First-principles data

When LuZn3N3 (space group P6_3/mmc) is calculated with r2SCAN, the electron effective mass m* is 0.14 m0.
We ran r²SCAN+U on sodium ferrite (space group Fd-3m) and found that its maximum magnetic moment on an individual atom is 4.02 μ_B, its saturation magnetization is 0.00 T and its energy by which FM order is favored over the best competing order is -2 meV per magnetic atom. Experiment gives NaFeO2 (R-3m) a saturation moment per atom of 1.25 μB (in a saturating field, pulsed-field magnetization to 25 T). Experiment gives NaFeO2 (β, Pna21) an ordered moment of 4.2 μB (for Fe, 290 K).